Calculated properties

With DFT-r2SCAN, we obtain for BaSrZr2O6 (P4/mmm) (+0.8% uniaxial strain along [001]) a computed energy band gap of 3.75 eV.
With DFT-PBEsol, we obtain for L12 LuAl3 (Pm-3m) (+2% biaxial strain parallel to (001), zero out-of-plane strain) (remark: without LO-TO splitting) a highest-frequency Γ mode without LO–TO splitting of 273 1/cm.
Calculations on α-NiS (P63/mmc) (fixed NiAs cell) with revPBE yield a total magnetic moment per atom of 0.00 Bohr magnetons per atom.
Calculations on CsNaSn2Cl6 (cesium sodium tin chloride) (P4/mmm) with HSE06@PBE yield a computed smallest direct gap of 1.054 eV.
With DFT-PBE, we obtain for Y2HfSiO7 (Cm) (remark: doubtful) a harmonic average of the effective mass of holes over crystal directions of 1.689 m₀.
With PET-MAD-S 1.6 (machine-learned potential), we obtain for GaAl3As4 (gallium aluminum arsenide) (Cm) an atomic volume of 22.9 Å³ per atom.
Experimentally, Ti (P63/mmc) has a C13 of 66 GPa (α (hcp), single crystal, 298 K), a C33 of 180.7 GPa (α, hexagonal close-packed, single crystal, 298 K, adiabatic), a C44 of 46.7 GPa (single crystal, 300 K), a Poisson's ratio of 0.32 (commercially pure), a longitudinal speed of sound of 6070 m/s (298 K) and a transverse speed of sound of 3125 m/s, or 3.125 km/s (298 K). Calculations on hcp Ti with DFT-PBE yield an elastic modulus C13 of 77.90 GPa, an elastic modulus C33 of 195.4 GPa, an elastic modulus C44 of 40.58 GPa, a Poisson's ratio (Voigt–Reuss–Hill average) of 0.356, a longitudinal sound speed in the polycrystalline material of 6.010 km/s and a transverse acoustic velocity v_T in polycrystalline form of 2.839 km/s.
As measured, Al0.5In0.5N (alloy, wurtzite, P63mc) has an optical gap of 2.56 eV (film, sputtered on sapphire, degenerate n-type 10^20-10^21 cm-3, Burstein-Moss shifted). Calculations on InAlN2 (indium aluminum nitride) (P3m1) with HSE06@PBE yield a computed energy band gap of 2.05 eV.